First-principles data

| compound | symmetry | system | method | remark | calculated band gap [eV] | expt. |
|---|---|---|---|---|---|---|
| MgCd2STe2 | P3m1 | - | SG4 | - | 0.48 | - |
| Hf1 Sc1 Zn2 | Fm-3m, #225 | (110) slab, 9.3 Å thick film | HSE06 | - | 0.00 | - |
| Ga2 S2 Te1 | I4₁md, #109 | - | HSE06 | - | 3.07 | - |
| Ca1 Ge2 Pd1 Pt1 | I-4m2, #119 | - | HSE12s+SOC | - | 0.00 | - |
| Ag1 Cu1 | P4/nmm, #129 | (101) slab, 8.3 Å thick film | HISS | - | 0.00 | - |
| beryllium monoxide | P6₃/m, #176 | (0001) slab, 5.5 Å thick film | TASK | doubtful: the result may have an error that comes from the set-up or the analysis | 7.70 | bulk BeO (wurtzite, P63mc): band gap 10.6 eV |
| Bi1 Fr1 Pb1 | Imm2, #44 | (010) slab, 14.3 Å thick film | r²SCAN | - | 0.77 | - |
| Al1 As8 Ga4 In1 Sc2 | Pm, #6 | - | M06-HF | - | 5.74 | - |
| S2 Sb3 Se1 | P1, #1 | - | r2SCAN+D3(BJ) | - | 0.00 | - |
| Au6 In1 Sb1 | P-6m2, #187 | - | HSE06 | - | 0.00 | - |
| Y6Au5Sn | Cmmm | (010) surface, 22.8 Å film | HISS | - | 0.00 | - |
| Ag5 Au1 Y6 | P2/m, #10 | (001) slab, 7.6 Å thick film | HSE06 | - | 0.00 | - |